First-principles data

PBEsol predicts that ZnSc2SeS3 [Cm, No. 8] (on the lattice of ZnGa2SeS3) has a lowest optical phonon frequency at Γ (imaginary shown as negative) of 53.48 cm⁻¹, an average electronic part of the relative permittivity of 7.208 and a direction-averaged n(0) of 2.685. r2SCAN gives CuRh3 [P4/mmm, No. 123] a density of states within about 0.2 eV of the Fermi energy of 0.988 states/eV per atom, a mean Fermi velocity ⟨v_F⟩ of 3.991 10⁵ m/s, a free-carrier plasma energy averaged over all directions of 6.551 eV, an in-plane Drude plasma frequency of 6.934 eV, a bare c-axis plasma frequency ω_p,c of 5.709 eV and a ⟨ρλ⟩ (orientational average) of 6.186 10⁻¹⁶ Ω m². PBEsol gives Co2NbSi2 [I4/mmm] a volume per atom of 12 Å^3/atom. SCAN predicts that Ir3Ga2Al [P4/mmm, No. 123] has an enthalpy of formation of -0.7 eV/atom. r2SCAN predicts that AlBN2 [P-4m2, No. 115] (-1.5% uniaxial strain along [100]) has a volume per atom of 8 Å^3/atom. When unstrained C (Fd-3m) is measured, the volume is 5.67 Å³/atom (diffraction). r²SCAN+D4 predicts that carbon [Fd-3m, No. 227] (+1.2% uniaxial strain along [111]) has a volume per atom of 6 Å^3/atom. r²SCAN+rVV10 gives Ba2MnO2Cl2 [I4/mmm, No. 139] (remark: not the ground state) a volume per atom of 21 Å^3/atom. PBEsol gives ordered Ba0.2Sr0.8O [C2/m, No. 12] a calculated lowest direct band-gap energy E_dir of 2.859 eV. MS-B86bl gives BaNdN [P4/nmm, No. 129] a total magnetic moment per atom of 1.0 μ_B/atom. In the lab, CdS0.8Te0.2 (alloy, wurtzite, P63mc) shows an optical gap of 2.0 eV (film, direct allowed transition, optical transmission). CAM-B3LYP predicts that Cd5S4Te [P3m1] has a calculated band gap of 3.2 eV. TPSS predicts that NbTiZnIn [P4mm, No. 99] (on the lattice of HfTiZnIn) has a density of states within about 0.2 eV of the Fermi energy of 0.715 states/eV per atom and a mean Fermi velocity ⟨v_F⟩ of 2.957 10⁵ m/s. PET-MAD-S 1.6 (machine-learned potential) gives TiSi3C4 [P-4m2, No. 115] an enthalpy of formation of -0.3 eV/atom. Experiment gives unstrained MgCu2SiS4 (Pmn21) a volume of 18.83 Å³/atom (293 K, diffraction). TM predicts that wurtzite-stannite MgCu2SiS4 (+1% biaxial strain in the (001) plane) (remark: doubtful: the cell may not be fully relaxed) has a volume per atom of 19 Å^3/atom. r2SCAN predicts that HfW2SiC4 [P3m1, No. 156] has a theoretical density of 9.933 g/cc, a mean distance to the closest neighbouring atom of 1.999 Å, an a of 3.355 Å, a unit-cell edge length c of 10.67 Å and a mean bond length between the W site and its 4 nearest neighbours of 2.026 Å. HSE06 gives ordered MgSn0.5Ge0.5Se3 [R3, No. 146] a calculated band gap of 0.7 eV. rVV10 predicts that Bi6S2Se2Te5 [C2/m] (remark: without LO-TO splitting) has an ω_max(Γ) of 215 cm⁻¹. rVV10 predicts that TiMo3S4Te4 [P3m1] (-0.5% uniaxial strain along [11-20]) has a lowest optical phonon frequency at Γ (imaginary shown as negative) of 14.23 cm⁻¹. optB86b-vdW predicts that AgNi2VS4 [P-42m, No. 111] (+1.2% uniaxial strain along [110]) has a density of states within about 0.2 eV of the Fermi energy of 0.791 states/eV per atom, a spin polarization near the Fermi level of -50.63 % and a largest on-site spin moment of 0.533 μB. HSE06 predicts that Cs2KZrOCl5 [I4mm, No. 107] has a theoretical density of 3.090 g/cc, a mean distance to the closest neighbouring atom of 2.665 Å, an a of 7.870 Å, a unit-cell edge length c of 10.23 Å and a mean first-shell distance at the Cl site of 2.591 Å. HSE06 gives TiPt6Pd [P4/mmm, No. 123] (+1% biaxial strain in the (001) plane) a volume per atom of 15 Å^3/atom. HSE06 gives Au2CuSn [P4/mmm, No. 123] a lowest optical phonon frequency at Γ (imaginary shown as negative) of 35.02 cm⁻¹. MS0 gives ordered Ba0.25Sr0.5Ca0.25S [Cmmm, No. 65] (remark: doubtful) an electron band mass of 0.45 m_e. PBEsol predicts that MgLuPdAg [F-43m, No. 216] has a Poisson's ratio from the Hill-averaged bulk and shear moduli of 0.366, a longitudinal wave speed c_L in a polycrystal of 3.738 km/s, a speed of sound (shear waves, polycrystal) of 1.717 km/s and a Debye characteristic temperature from elastic data of 217.0 K. optB88-vdW predicts that BaMg2Cu2 [I4/mmm, No. 139] (remark: without LO-TO splitting) has an ω_max(Γ) of 260 cm⁻¹. HSE03+SOC gives Ga2Al2N3P [Cm] a calculated lowest direct band-gap energy E_dir of 0.447 eV. PBEsol gives Lu3ScHf2C4 [C2, No. 5] a volume per atom of 16 Å^3/atom. HSE06 gives MgZrPtAg [F-43m, No. 216] a density of states within about 0.2 eV of the Fermi energy of 0.570 states/eV per atom, a mean Fermi velocity ⟨v_F⟩ of 5.059 10⁵ m/s, a G_VRH of 37.80 GPa, an isotropic Young's modulus in the Voigt–Reuss–Hill (VRH) scheme of 103.2 GPa, an elastic tensor component C11 of 161.3 GPa and an elastic tensor component C12 of 111.3 GPa. rSCAN gives Hf2Zr3Cu [P4/mmm, No. 123] a density of states within about 0.2 eV of the Fermi energy of 1.055 states/eV per atom. PBEsol predicts that ordered K2S0.5Te0.5 [R-3m, No. 166] has an ε_s of 6. r2SCAN gives V6AgNi [Pm-3, No. 200] a density of states within about 0.2 eV of the Fermi energy of 1.498 states/eV per atom. HSE06 gives Cu3HgAl8 [Pm-3m, No. 221] a volume per atom of 17 Å^3/atom. MACE-MPA-0 (machine-learned potential) gives Zr4Ta4CuAu3 [I4mm, No. 107] (remark: without LO-TO splitting) an ω_max(Γ) of 187 cm⁻¹.